First-principles data

Hf$_{8}$NiCo$_{3}$ [P4/mmm, tetragonal], +0.75% (001) biaxial strain | r2SCAN meta-GGA | volume: 17.9 Å³ per atom
antifluorite Mg$_{2}$C | r2SCAN meta-GGA | volume: 13.2 Å³ per atom
Fe$_{2}$MnPd [Fm-3m, cubic] | rVV10 | volume: 13.3 Å³ per atom
NbC [P-6m2, hexagonal], +1.6% [0001] uniaxial strain | BEEF-vdW | volume: 11.8 Å³ per atom [experimental value: unstrained NbC (Fm-3m): volume = 11.16 Å³/atom (diffraction)]